{"compound": "cubic perovskite KZnF₃", "method": "r²SCAN+rVV10", "lattice parameter a [Å]": 4.027, "measured": "a = 4.06 Å (perovskite, cubic or pseudocubic cell)"}
{"compound": "MnNi", "space_group": "P4/mmm", "method": "vdW-DF2", "lattice parameter a [Å]": 2.622, "lattice parameter c [Å]": 3.653, "measured": "a = 2.61, c = 3.49 Å (diffraction)"}
{"compound": "tetragonal Mn₂B", "method": "RPBE", "lattice parameter a [Å]": 5.103, "lattice parameter c [Å]": 4.203, "measured": "a = 5.149, c = 4.209 Å (tetragonal)"}
{"compound": "rock-salt ScN", "space_group": "Fm-3m", "method": "PBEsol", "lattice parameter a [Å]": 4.466, "measured": "a = 4.505 Å (NaCl type)"}
{"compound": "β-pyrochlore KOs₂O₆", "method": "vdW-DF3-opt2", "lattice parameter a [Å]": 10.128, "measured": "a = 10.086 Å (diffraction)"}
{"compound": "CsTa3O6(SeO3)2", "space_group": "P-3m1", "method": "HSE06", "lattice parameter a [Å]": 5.540, "lattice parameter c [Å]": 10.873, "measured": "a = 5.515, c = 10.571 Å (293 K, diffraction)"}
{"compound": "B11 TiAg", "method": "vdW-DF-cx", "lattice parameter a [Å]": 2.882, "lattice parameter c [Å]": 8.037, "measured": "a = 4.11 Å (tP4)"}
{"compound": "double perovskite Ca₂AlTaO₆", "method": "r²SCAN+D3", "lattice parameter a [Å]": 5.345, "cell parameter along the b axis [Å]": 5.406, "lattice parameter c [Å]": 9.269, "lattice parameter β [°]": 125.07}
{"compound": "B1 LiCl", "method": "HSE06", "lattice parameter a [Å]": 5.119, "measured": "a = 5.132 Å (rock salt, X-ray diffraction)"}
{"compound": "Nb2SnC MAX phase", "space_group": "P63/mmc", "method": "B3LYP", "lattice parameter a [Å]": 3.299, "lattice parameter c [Å]": 13.796, "measured": "a = 3.247, c = 13.771 Å (293 K, powder X-ray diffraction)"}
{"compound": "sulvanite Cu₃NbS₄", "method": "HSE06", "lattice parameter a [Å]": 5.565, "measured": "a = 5.5 Å (294 K, diffraction)"}
{"compound": "alpha-CdSO₄", "space_group": "Pmn2₁", "method": "r²SCAN+rVV10", "lattice parameter a [Å]": 6.578, "cell parameter along the b axis [Å]": 4.659, "lattice parameter c [Å]": 4.690, "measured": "a = 6.558, b = 4.698, c = 4.719 Å (diffraction, on the paper's own axes)"}
{"compound": "γ-TiAl", "space_group": "P4/mmm", "method": "RPBE", "lattice parameter a [Å]": 2.846, "lattice parameter c [Å]": 4.104, "measured": "TiAl (tetragonal P4/mmm): a = 2.826, c = 4.074 Å (phase in multiphase Dy-doped Ti-Al alloy, XRD Rietveld refinement)"}
{"compound": "gupeiite (Fe₃Si)", "method": "vdW-DF2", "lattice parameter a [Å]": 5.710, "measured": "a = 5.67 Å (gupeiite)"}
{"compound": "Cs2NaBiCl6", "space_group": "Fm-3m", "method": "vdW-DF-cx", "lattice parameter a [Å]": 10.859, "measured": "a = 10.843 Å (298 K, diffraction)"}
{"compound": "Ba2ZnWO6", "space_group": "Fm-3m", "method": "PBE+D3", "lattice parameter a [Å]": 8.140, "measured": "a = 8.122 Å (experimental value quoted from Iwakura et al.)"}
{"compound": "zircon GdVO₄", "method": "rVV10", "lattice parameter a [Å]": 7.261, "lattice parameter c [Å]": 6.412, "measured": "a = 7.211, c = 6.35 Å (zircon type, X-ray diffraction)"}
{"compound": "LuNi", "space_group": "Pnma", "method": "MS2", "lattice parameter a [Å]": 6.823, "cell parameter along the b axis [Å]": 4.028, "lattice parameter c [Å]": 5.273}
{"compound": "AgGaTe2", "space_group": "I-42d", "method": "rVV10", "lattice parameter a [Å]": 6.446, "lattice parameter c [Å]": 12.359, "measured": "a = 6.301, c = 11.96 Å (chalcopyrite, 298 K)"}
{"compound": "calcite-type FeBO₃", "method": "PBE+D3", "remark": "D3 may have made this false", "lattice parameter a [Å]": 4.668, "lattice parameter c [Å]": 14.602, "measured": "a = 4.626, c = 14.493 Å (rhombohedral calcite structure, single crystal)"}
{"compound": "HoAu₂", "space_group": "I4/mmm", "method": "revTPSS", "lattice parameter a [Å]": 3.658, "lattice parameter c [Å]": 8.939, "measured": "a = 3.676, c = 8.934 Å (CaC2 type)"}
{"compound": "Pd₂Ga", "space_group": "Pnma", "method": "SCAN", "lattice parameter a [Å]": 5.521, "cell parameter along the b axis [Å]": 4.039, "lattice parameter c [Å]": 7.764, "measured": "a = 5.493, b = 4.064, c = 7.814 Å (diffraction, on the paper's own axes)"}
{"compound": "tetragonal LaOCl", "space_group": "P4/nmm", "method": "HSE06", "lattice parameter a [Å]": 4.106, "lattice parameter c [Å]": 6.952, "measured": "a = 4.119, c = 6.883 Å (298 K)"}
{"compound": "Heusler Ni₂MnIn", "method": "revTPSS", "lattice parameter a [Å]": 5.959, "measured": "a = 6.075 Å (diffraction)"}